DFT results

MgPbSSe [R3m] by r2SCAN meta-GGA (remark: without LO-TO splitting) → ω_max(Γ) 233 cm⁻¹
Cu2InGaTe4 [I-42m], +0.5% biaxial strain in the (001) plane by r2SCAN meta-GGA (remark: without LO-TO splitting) → ω_max(Γ) 212 cm⁻¹
PbSnZn₂Te₄ [C2/m] by GGA-PBEsol (remark: without LO-TO splitting) → ω_max(Γ) 130 cm⁻¹
Mg₄Bi₂O [I4/mmm] by HSE06 hybrid DFT (remark: without LO-TO splitting) → ω_max(Γ) 364 cm⁻¹
Sc₃As₂S [Immm], at a pressure of 5 GPa by HSE06 hybrid DFT (remark: without LO-TO splitting) → ω_max(Γ) 311 cm⁻¹
Ba₂SrNSb [P4/mmm], fixed Ba₂SrNBi cell by PET-MAD-S 1.6+D3(BJ) (machine-learned potential) (remark: without LO-TO splitting) → ω_max(Γ) 144 cm⁻¹
MgPt₅As [P4/mmm] by GGA-PBEsol (remark: without LO-TO splitting) → ω_max(Γ) 278 cm⁻¹
PdSnBi2 [Cmmm], on the lattice of PdSnSb2 by PET-OMat-S (machine-learned potential) (remark: without LO-TO splitting) → ω_max(Γ) 186 cm⁻¹
Ti₂Ge [P4/nmm] by r2SCAN meta-GGA (remark: without LO-TO splitting) → ω_max(Γ) 358 cm⁻¹
TiNb₂WN₄ [Pmm2] by GGA-PBEsol (remark: without LO-TO splitting) → ω_max(Γ) 680 cm⁻¹
wolframite-type GaTaO₄, (001)-plane biaxial strain: +2.4%, cell clamped out of plane by GGA-PBEsol (remark: without LO-TO splitting) → ω_max(Γ) 770 cm⁻¹
ScNbP₂ [R3m] by GGA-PBEsol (remark: without LO-TO splitting) → ω_max(Γ) 407 cm⁻¹
HfNbO₄ [I4₁md] by HSE06 hybrid DFT (remark: doubtful: the run may have ended in a false, metastable or unconverged electronic or spin state; without LO-TO splitting) → ω_max(Γ) 769 cm⁻¹
LiNbRhIn [F-43m] by GGA-PBEsol (remark: without LO-TO splitting) → ω_max(Γ) 415 cm⁻¹
Sc₂Co₃Ga [R3̄m], at a pressure of 5 GPa by HSE06 hybrid DFT (remark: without LO-TO splitting) → ω_max(Γ) 386 cm⁻¹
B19 TiAu [Pmma] by HSE06 hybrid DFT (remark: without LO-TO splitting) → ω_max(Γ) 225 cm⁻¹
Rh₂PdZn₃ [P4/mmm], +0.5% (100) biaxial strain by GGA-PBEsol (remark: without LO-TO splitting) → ω_max(Γ) 230 cm⁻¹
Pb₂CdI₆ [P3̄1m] by rev-vdW-DF2 (remark: without LO-TO splitting) → ω_max(Γ) 122 cm⁻¹
BiO₂ [C2/c] by r2SCAN meta-GGA (remark: without LO-TO splitting) → ω_max(Γ) 656 cm⁻¹
Zr₂Co₂Ag [Immm], +1.5% (001) biaxial strain by EAM (force field) (remark: doubtful: it relaxed to a cell whose proportions differ from the given one's by over 8%; without LO-TO splitting) → ω_max(Γ) 296 cm⁻¹
Zr₂SnPtSe₈ [P3m1], (0001)-plane biaxial strain: +3%, cell clamped out of plane by rVV10 (remark: without LO-TO splitting) → ω_max(Γ) 224 cm⁻¹
Pd₂CuSn₄ [R3̄m], at a pressure of 4 GPa by HSE06 hybrid DFT (remark: without LO-TO splitting) → ω_max(Γ) 231 cm⁻¹
LaRu₂Si₂N [I4/mmm], under uniaxial strain of +3% in the [110] direction by PET-OMat-S (machine-learned potential) (remark: without LO-TO splitting) → ω_max(Γ) 971 cm⁻¹
FeAl₃ [P4₂/mnm] by MACE-MPA-0 (machine-learned potential) (remark: without LO-TO splitting) → ω_max(Γ) 371 cm⁻¹
SbS2 [C2/m], +1% biaxial strain in the (001) plane, other dimensions held by PET-MAD-S 1.6+D3(BJ) (machine-learned potential) (remark: without LO-TO splitting) → ω_max(Γ) 489 cm⁻¹
V₃Zn₄ [P6/mmm] by HSE06 hybrid DFT (remark: without LO-TO splitting) → ω_max(Γ) 255 cm⁻¹
ScNbV2P2 [I4mm] by PET-OMAD-S (machine-learned potential) (remark: without LO-TO splitting) → ω_max(Γ) 387 cm⁻¹
LiVOsGe [F-43m] by GGA-PBEsol (remark: without LO-TO splitting) → ω_max(Γ) 458 cm⁻¹
Mo₂Ru₄AgAl [R3̄m] by r2SCAN meta-GGA (remark: without LO-TO splitting) → ω_max(Γ) 365 cm⁻¹
zinc-blende BN, shear strain of +0.75% between the [110] and [001] directions by non-SCC DFTB (tight binding) (remark: without LO-TO splitting) → ω_max(Γ) 889 cm⁻¹ [lab value: unstrained BN (F-43m): highest zone-centre phonon = 1054 cm⁻¹]
Mg2WO5 [Cmcm] by GGA-PBEsol (remark: without LO-TO splitting) → ω_max(Γ) 869 cm⁻¹
FeB [P6̄m2], +2.25% (112̄0) biaxial strain by PET-OMAD-S (machine-learned potential) (remark: without LO-TO splitting) → ω_max(Γ) 634 cm⁻¹